With DFT-LDA, we obtain for bismuth phosphide (BiP) (R3m) a minimum optical phonon frequency ω_min at the Γ point (imaginary modes negative) of 118.8 cm⁻¹.

Calculations on rhombohedral germanium telluride (-1% biaxial strain in the (11-20) plane) with SevenNet-0 (machine-learned potential) yield a strain energy of 1.002 meV/atom and a mean in-plane normal stress in the tension-positive convention of -0.582 GPa.

With DFT (PBE), we obtain for tungsten mononitride (WN) (I4/mmm) (-1.2% biaxial strain in the (001) plane) an atomic volume of 12.2 Å3/atom. As measured, unstrained WN (P-6m2) has a volume of 10.23 Å³/atom (diffraction).

Calculations on Al1 B7 P8 (Pmm2) with DFT-LDA yield a calculated electronic band gap of 0.20 eV.

Calculations on Al3 Cu1 (C2/m) (+2.4% uniaxial strain along [100], other dimensions held) with DFT (PBEsol) (remark: without LO-TO splitting) yield an ω_max(Γ) of 341 cm⁻¹.

With DFT (r2SCAN), we obtain for TaNbO4 (P21/c) (-1.5% uniaxial strain along [100]) a N(E) within ~0.4 eV of E_F of 0.394 states/eV per atom, a strain energy of 1.630 meV/atom and a uniaxial stress σ (positive in tension) of -2.770 GPa.

Calculations on Ba3 Fe2 O6 (I4/mmm) with PBE+U yield a lattice constant a of 4.037 Å and a lattice constant c of 21.59 Å.

Calculations on ordered YIn0.5Ga0.5O3 (P-6m2) (+2.4% shear strain between [11-20] and [0001]) with PBE0@PBE yield a calculated E_g (direct) of 4.667 eV.

With DFT (PBEsol), we obtain for Ge3 Pb1 (R3m) (on the lattice of SnGe3) a calculated electronic band gap of 0.00 eV.

Calculations on orthorhombic TiNiSi (Pnma) (+1.5% biaxial strain in the (001) plane) with CHGNet 0.3.0 (machine-learned potential) yield an atomic volume of 13.4 Å3/atom. Experiment gives unstrained TiNiSi (Pnma) a volume of 13.19 Å³/atom (diffraction).

With DFT (PBE), we obtain for As2 Co1 Mn1 (Pmn21) (at 16 GPa) a distance from cobalt to the furthest atom in its first coordination sphere of 2.811 Å and a relative volume variation of -8.947 %.

Calculations on a 2D sheet of Hf3 S5 Se1 with SCAN yield a valence band maximum below the vacuum level of 6.46 eV.